crystal	symmetry	system	functional	remark	total magnetic moment per atom [μB per atom]	experiment
SrRuO3	#123	-	DFT-LDA	-	0.00	SrRuO3 (Pnma): net moment = 0.324 μB/atom (roughly, extrapolated to 0 K, by SQUID magnetometry, on a single crystal)
FeCoPtNi	#47	-1% (001) biaxial strain	DFT (PBE)	-	1.40	unstrained FeCoPtNi (alloy, Fm-3m): saturation moment per atom = 1.452 μB (50 K, isothermal magnetization)
VNbO4	Cmmm	+2% biaxial strain in the (100) plane, other dimensions held	DFT (PBE)	-	0.33	-
Li2VSe2	#42	-	DFT (PBEsol)	-	0.60	-
Fe3NO4F3	#146	-	r2SCAN meta-GGA	-	0.00	-
Hf3Nb2Cr3N8	#6	+3% (100) biaxial strain	HSEsol	-	0.44	-
Ba4Fe6WO16	#5	-	PBE+U	-	0.00	-
double perovskite Sr2NiWO6	#87	-	mBJ	-	0.20	-
VSeTe	-	sheet, +3% uniaxial strain along a shortest lattice vector, other dimensions held	r2SCAN+rVV10	-	0.33	-
VSi2C2Sn	P3m1	-	DFT (PBE)	-	0.24	-
EuAl2Ge	#62	-	PBE+U	-	1.76	-
Ba2FeNbO6	#123	-3% equibiaxial strain in (110), other strain components zero	DFT (PBEsol)	not the ground state	0.34	-
B2 CoFe	Pm-3m	-1.2% biaxial strain in the (001) plane	r2SCAN meta-GGA	-	2.38	unstrained CoFe (Pm-3m): saturation moment per atom = 2.4 μB (nearly complete atomic order)
Fe2Co2N	#123	-3.6% equibiaxial strain in (001), other strain components zero	LAK	-	1.78	-
MnFeP2	#26	-	DFT (PBEsol)	-	0.24	-
Tl2CoCrF7	#74	-	r2SCAN meta-GGA	-	0.27	-
ordered Co2Si0.75Ge0.25	#6	-	RPBE	-	0.29	-
half-Heusler MnCoSb	#216	-	DFT-LDA	-	0.95	saturation moment per atom = 1.33 μB (C1b)
KRbMn2O3	#166	under 3 GPa	PBEsol+U	-	1.37	-
tetragonal PbVO3	-	-	r2SCAN meta-GGA	-	0.00	-
CrTiHfN3	#107	-	SCAN	-	0.31	-
Rb4K2Ni2O5	#136	-	r2SCAN meta-GGA	-	0.00	-
rokühnite (H4FeO2Cl2)	-	+1.5% (010) biaxial strain	DFT (PBEsol)	-	0.44	unstrained H4FeO2Cl2 (C2/m): saturation moment per atom = 0.4722 μB (in a saturating field, 4 K, static-field magnetization)
BaSrFeBiO6	#216	under 4 GPa	optB86b-vdW	not the ground state	0.29	-